crystal	symmetry	case	theory	remark	result	measured
SiGe	Pmma	+1% biaxial strain in the (001) plane	DFT-PBE	-	a-axis length 3.996 Å; lattice constant b 4.002 Å; lattice constant c 5.558 Å; density 3.764 g cm⁻³; mean nearest-neighbour distance 2.415 Å; smallest first-neighbour distance of silicon 2.396 Å	-
Sc2YN3	P-3m1	-1% biaxial strain in the (0001) plane	DFT-PBEsol	-	a-axis length 3.224 Å; lattice constant c 8.013 Å; density 5.085 g cm⁻³; mean nearest-neighbour distance 2.275 Å; smallest first-neighbour distance of yttrium 2.356 Å; maximum distance from Y to its first-shell neighbors 2.356 Å	-
B₂PSb	R3m, no. 160	-	BLYP	-	m_e* 0.32 m_0	-
MgZnF4	Cmmm	-	SevenNet-l3i5 (machine-learned potential)	-	average volume per atom 11.8 Å3/atom	-
WMoO₆	-	ultrathin sheet, in-plane ε_xx = ε_yy = +1.5%	rVV10	-	theoretical direct gap E_g,dir 2.660 eV	-
MgSiAs2	R-3m	-	PW91	-	density of electronic states g(E) within roughly 0.2 eV on either side of the Fermi level 0.407 states/eV per atom; average electron speed at the Fermi level 6.428 10⁵ m/s	-
Zr3GeO8	I-42m	-0.8% biaxial strain in the (001) plane	DFT-PBE	-	average volume per atom 11.1 Å3/atom	unstrained Zr3GeO8 (I-42m): volume = 10.91 Å³/atom (diffraction)
ZrSSe	P3m1	-	PBE+D3(BJ)	-	enthalpy of formation -1.52 eV atom⁻¹	-
Sn₄SSe₃	Pm, no. 6	uniaxial [001] strain of +1%	rev-vdW-DF2	-	a-axis length 4.430 Å; lattice constant b 4.153 Å; lattice constant c 11.70 Å; density 5.738 g cm⁻³; mean nearest-neighbour distance 2.743 Å; smallest first-neighbour distance of tin 2.640 Å	-
La₂YLuO₆	P2₁/c, no. 14	(001)-plane biaxial strain: +1%	DFT-PBE	-	total energy per atom referenced to zero strain 2.140 meV per atom; ⟨σ_∥⟩ (tension positive) 2.374 GPa	-
In5PSb4	R3m	-	PET-OMat-S (machine-learned potential)	-	G_H 18.26 GPa; Young's modulus E in the Hill approximation 47.51 GPa; elastic stiffness constant C11 67.97 GPa; elastic stiffness constant C12 28.78 GPa; elastic stiffness constant C13 21.08 GPa; elastic stiffness constant C33 80.07 GPa	-
In₂SeS	P-6m2, no. 187	-	PBE+D3(BJ)	-	B_0 28 GPa	-
Na₄RuPtSb₄	C2/m, no. 12	uniaxial [010] strain of +2.25%	DFT (r2SCAN)	-	theoretical VBM–CBM gap 0.00 eV	-
Al8Se5S3	Pm	+2.4% biaxial strain in the (001) plane	HSE06@PBE	-	theoretical VBM–CBM gap 1.72 eV	-
ScGaN2	P3m1	at 5 GPa	DFT-PBE	-	m_e* 0.21 m_0	-
La₅Pb₃Br	P6₃/mcm, no. 193	-	DFT (r2SCAN)	-	average volume per atom 32.6 Å3/atom	-
TiCoCu₂	Pmmm, no. 47	uniaxial [100] strain of +0.75%	DFT-PBE	-	density of electronic states g(E) within roughly 0.2 eV on either side of the Fermi level 0.636 states/eV per atom; average electron speed at the Fermi level 3.104 10⁵ m/s; spin polarization P close to the Fermi level -19.94 %; maximum spin magnetic moment on a single atom 0.602 Bohr magnetons; total energy per atom referenced to zero strain 0.368 meV per atom; σ_uniaxial (tensile > 0) 1.090 GPa	-
PbSnF₂Cl₂	P4mm, no. 99	-	PET-MAD-S 1.6 (machine-learned potential)	without LO-TO splitting	top zone-centre optical mode 287 1/cm	-
YSc₂Ga₂N₅	Imm2, no. 44	uniaxial [001] strain of +0.8%	DFT (r2SCAN)	-	theoretical VBM–CBM gap 1.23 eV	-
GaAlP₂	P-4m2, no. 115	-	DFT-PBE	-	elastic stiffness constant C33 124.6 GPa; elastic stiffness constant C44 62.21 GPa; Poisson's ratio (Voigt–Reuss–Hill average) 0.244; Vickers hardness (empirical model) 7.401 GPa; isotropic aggregate V_P 6.776 km s⁻¹; polycrystalline transverse sound velocity 3.941 km s⁻¹	-
PbSi₅N₈	F-43m, no. 216	-	rSCAN	-	theoretical VBM–CBM gap 2.74 eV	-
Pd	Fm-3m	-	DFT-PBEsol	-	density of electronic states g(E) within roughly 0.2 eV on either side of the Fermi level 2.126 states/eV per atom; average electron speed at the Fermi level 2.970 10⁵ m/s; G_H 53.95 GPa; Young's modulus E in the Hill approximation 148.8 GPa; elastic stiffness constant C11 247.3 GPa; elastic stiffness constant C12 184.5 GPa	shear modulus = 43 GPa (polycrystal), Young's modulus = 117 GPa (99.5% purity), C11 = 234.1 GPa (fcc, 0 K), C12 = 176 GPa (cubic, single crystal)
LaSc2S4I	P4/mmm	-3% uniaxial strain along [100], other dimensions held	DFT-PBEsol	-	mean nearest-neighbour distance 2.553 Å; smallest first-neighbour distance of scandium 2.444 Å; maximum distance from Sc to its first-shell neighbors 2.769 Å	-
NbWGeSi₃	Cm, no. 8	under 8 GPa	LAK	-	density of electronic states g(E) within roughly 0.2 eV on either side of the Fermi level 0.232 states/eV per atom	-
TaVS₅	I4mm, no. 107	under 3 GPa	DFT (LDA)	-	density of electronic states g(E) within roughly 0.2 eV on either side of the Fermi level 0.540 states/eV per atom	-
δ-HAlO₂	Pmn2₁, no. 31	-	r2SCAN+D4+SOC	-	theoretical direct gap E_g,dir 6.965 eV	-
NaLiMn2Te4	Pm	-	DFT-PBE	-	enthalpy of formation -0.32 eV atom⁻¹	-
ScInO₃	R3c, no. 161	-	RPBE	-	direction-averaged hole mass m_h (harmonic mean) 1.740 m_0	-
HfNb2MoN4	Cm	-	DFT-PBE	-	a-axis length 12.30 Å; lattice constant b 2.989 Å; lattice constant c 5.168 Å; density 9.944 g cm⁻³; mean nearest-neighbour distance 2.190 Å; conventional-cell β 114.8 degrees	-
akimotoite (magnesium metasilicate)	R-3, no. 148	-	PBE+D3(BJ)	doubtful: it includes the strain energy of another functional's geometry	energy relative to the P21/c phase 58.60 meV per atom	-
HfS2	-	sheet	DFT-PBEsol	-	a-axis length 3.591 Å; mean nearest-neighbour distance 2.527 Å; thickness between the outermost atoms 2.889 Å	-
2H-carborundum	-	uniaxial [0001] strain of -0.5%	rSCAN	-	m_e* 0.35 m_0	unstrained SiC (α, wurtzite, P63mc): electron mass = 0.6 m_e